{"compound": "La3TaS7", "space_group": "Cmcm", "system": "+3% biaxial strain parallel to (001)", "method": "PET-OMAD-S+D3(BJ) (machine-learned potential)", "volume [Å3/atom]": 23.1}
{"compound": "MoP2", "space_group": "C2/m", "system": "-2.4% uniaxial deformation along [001]", "method": "r²SCAN", "volume [Å3/atom]": 14.5}
{"compound": "CuAgTlAlS4", "space_group": "I-4", "method": "r²SCAN", "directionally averaged hole effective mass (harmonic mean) [m0]": 0.388}
{"compound": "Zn2Si", "space_group": "Fm-3m", "method": "GGA-PBEsol", "volume [Å3/atom]": 16.4}
{"compound": "Sb3S2", "space_group": "I4/mmm", "method": "rVV10", "lowest zone-center optical phonon frequency (negative if imaginary) [cm⁻¹]": -99.36}
{"compound": "Pd2Ge", "space_group": "P4/nmm", "system": "+2.4% biaxial strain parallel to (001)", "method": "PET-MAD-S 1.6 (machine-learned potential)", "volume [Å3/atom]": 15.9}
{"compound": "VSeTe", "space_group": "P-3m1", "method": "TASK", "calculated band gap [eV]": 0.00}
{"compound": "AlSBr", "space_group": "C2/m", "method": "r2SCAN0", "calculated band gap [eV]": 5.48}
{"compound": "Cs2FeF5", "space_group": "P4/mmm", "method": "HSE", "maximum local spin moment [μB]": 4.322}
{"compound": "Na2Cr2O7", "space_group": "C2/m", "method": "r²SCAN", "ΔE_f [eV/atom]": -1.89, "experiment": "Na2Cr2O7 (P-1): formation enthalpy -1962 kJ/mol"}
{"compound": "Bi2GeO5", "space_group": "Cmc21", "method": "GGA-PBEsol", "volume [Å3/atom]": 14.5, "experiment": "volume 14.46 Å³/atom (diffraction)"}
{"compound": "CuNb", "space_group": "Pm-3m", "system": "with the lattice vectors of CuHf", "method": "SevenNet-l3i5 (machine-learned potential)", "remark": "without LO-TO splitting", "ω_max(Γ) [cm⁻¹]": 124}
{"compound": "MnNi5Al", "space_group": "P4/mmm", "method": "r²SCAN", "remark": "not the ground state", "calculated band gap [eV]": 0.00}
{"compound": "Ag3AuHg2O8", "space_group": "P-1", "method": "TASK", "remark": "doubtful", "directionally averaged hole effective mass (harmonic mean) [m0]": 3.119}
{"compound": "BeHg5Te6", "space_group": "P3m1", "method": "PET-OMat-S (machine-learned potential)", "lowest zone-center optical phonon frequency (negative if imaginary) [cm⁻¹]": 15.87}
{"compound": "ZnSnSe3", "space_group": "R-3", "method": "HLE17", "calculated minimum direct energy gap [eV]": 0.816}
{"compound": "LiIrSn2O6", "space_group": "R3", "method": "vdW-DF3-opt1", "density of states N(E) averaged over approximately E_F ± 0.2 eV [states/eV per atom]": 0.374}
{"compound": "chalcopyrite AgAlSe2", "space_group": "I-42d", "method": "HSE", "volume [Å3/atom]": 24.7, "experiment": "volume 23.83 Å³/atom (diffraction)"}
{"compound": "AgAlGeO4", "space_group": "I-4", "system": "+1.2% biaxial strain parallel to (001)", "method": "HLE17", "remark": "doubtful", "directionally averaged hole effective mass (harmonic mean) [m0]": 4.501}
{"compound": "Pt4CuAl3", "space_group": "P2/m", "method": "SG4", "density of states N(E) averaged over approximately E_F ± 0.2 eV [states/eV per atom]": 0.312}
{"compound": "ThBi", "space_group": "Pm-3m", "method": "WC", "density of states N(E) averaged over approximately E_F ± 0.4 eV [states/eV per atom]": 0.977}
{"compound": "Pt5AgSi", "space_group": "P4/mmm", "method": "HISS+SOC", "volume [Å3/atom]": 15.4}
{"compound": "MnCo3Pd", "space_group": "Imm2", "system": "-3.6% biaxial strain parallel to (010)", "method": "PBEsol+DMFT", "maximum dynamically screened moment of a d shell in the paramagnetic state [μB]": 1.384, "largest equal-time local magnetic moment of any d shell [μB]": 2.479, "ratio of the quasiparticle effective mass to the band mass": 2.110}
{"compound": "HfZrMo4O16", "space_group": "C2", "method": "GGA-PBEsol", "average electron effective mass [m0]": 1.61}
{"compound": "AlB2-type VB2", "space_group": "P6/mmm", "system": "-1.6% biaxial strain parallel to (0001)", "method": "r²SCAN", "density of states N(E) averaged over approximately E_F ± 0.2 eV [states/eV per atom]": 0.383, "⟨v_F⟩ [10⁵ m/s]": 5.116, "strain energy E_s [meV atom⁻¹]": 10.08, "mean in-plane stress σ_∥ (positive = tensile) [GPa]": -13.28}
{"compound": "ZrSnTe4", "space_group": "Imm2", "method": "DFT-LDA", "density of states N(E) averaged over approximately E_F ± 0.2 eV [states/eV per atom]": 0.335}
{"compound": "IrRuO3", "space_group": "Pm-3m", "method": "GGA-PBEsol", "remark": "doubtful", "n(193 nm)": 2.075, "Im(ñ) at 193 nm": 1.493}
{"compound": "Ca2Cu2ZnO2S2", "space_group": "I4/mmm", "method": "GGA-PBEsol", "ΔE_f [eV/atom]": -1.51}
{"compound": "AsSe", "space_group": "F-43m", "system": "at 4.5 GPa", "method": "rev-vdW-DF2", "density of states N(E) averaged over approximately E_F ± 0.2 eV [states/eV per atom]": 0.614, "⟨v_F⟩ [10⁵ m/s]": 7.350, "enthalpy with the Cmc21 phase taken as zero [meV atom⁻¹]": 485.9}
{"compound": "Li3BiSe4", "space_group": "I4/mmm", "method": "HSEsol", "calculated band gap [eV]": 0.00}
{"compound": "Pt2HgSn4", "space_group": "R-3m", "method": "PET-OMAD-S (machine-learned potential)", "remark": "without LO-TO splitting", "ω_max(Γ) [cm⁻¹]": 157}
{"compound": "RuCoNi2", "space_group": "Imm2", "system": "+1.5% [001] uniaxial strain, lateral dimensions fixed", "method": "GGA-PBEsol", "average nearest-neighbor distance ⟨d_NN⟩ [angstrom]": 2.503, "shortest center-to-vertex distance in the Co coordination polyhedron [angstrom]": 2.500, "distance from Co to its farthest first-shell neighbor [angstrom]": 2.575}